First-principles data

In the lab, As4S3 (Pnma) shows a = 9.12, b = 7.99, c = 10.1 Å (diffraction, on the paper's own axes). HSE06+D3 gives dimorphite (As4S3) an a of 8.864 angstrom, a b lattice parameter of 7.678 angstrom and a c-axis lattice parameter of 10.002 angstrom.
Experimentally, ScAl3 (Pm-3m) has a = 4.106 Å (L12). RPBE predicts that L12 ScAl3 [Pm-3m] has an a of 4.138 angstrom.
In experiments on Ti2Ga (P63/mmc), a = 4.51, c = 5.5 Å (Ni2In type, approximate composition, X-ray diffraction). DFT-r2SCAN gives Ti2Ga [P63/mmc] an a of 4.526 angstrom and a c-axis lattice parameter of 5.481 angstrom.
In experiments on Zr3Al (Pm-3m), a = 4.392 Å (diffraction). HSEsol gives L12 Zr3Al an a of 4.334 angstrom.
As measured, Cu2Sb (P4/nmm) has a = 3.99, c = 6.09 Å (Cu2Sb type). HSEsol predicts that Cu2Sb [P4/nmm] has an a of 3.951 angstrom and a c-axis lattice parameter of 6.089 angstrom.
As measured, NaInSe2 (R-3m) has a = 3.972, c = 20.89 Å (powder, X-ray diffraction). PBE+D3 predicts that rhombohedral NaInSe2 [R-3m] has an a of 3.981 angstrom and a c-axis lattice parameter of 20.647 angstrom.
In the lab, YAl3 (P63/mmc) shows a = 6.276, c = 4.582 Å. r2SCANh gives α-YAl3 an a of 6.263 angstrom and a c-axis lattice parameter of 4.620 angstrom.
In the lab, NiTe2 (P-3m1) shows a = 3.85 Å (hP3). HSEsol predicts that 1T-NiTe2 [P-3m1] has an a of 3.821 angstrom and a c-axis lattice parameter of 5.203 angstrom.
AM05 gives cubic Fe2MnGa [Fm-3m] an a of 5.603 angstrom.
In experiments on Ca3Al2Si3O12 (Ia-3d), a = 11.855 Å (grossular garnet, single crystal, neutron and X-ray diffraction). revPBE gives grossular (Ca3Al2Si3O12) an a of 12.047 angstrom.
In experiments on SbF3 (Ama2), a = 7.26, b = 7.46, c = 4.95 Å (diffraction, on the paper's own axes). HSEsol predicts that orthorhombic SbF3 [Ama2] has an a of 7.052 angstrom, a b lattice parameter of 7.451 angstrom and a c-axis lattice parameter of 4.986 angstrom.
In the lab, ZrB12 (Fm-3m) shows a = 7.407 Å (cubic UB12 type, single crystal, X-ray diffraction). B3LYP gives cubic ZrB12 [Fm-3m] an a of 7.404 angstrom.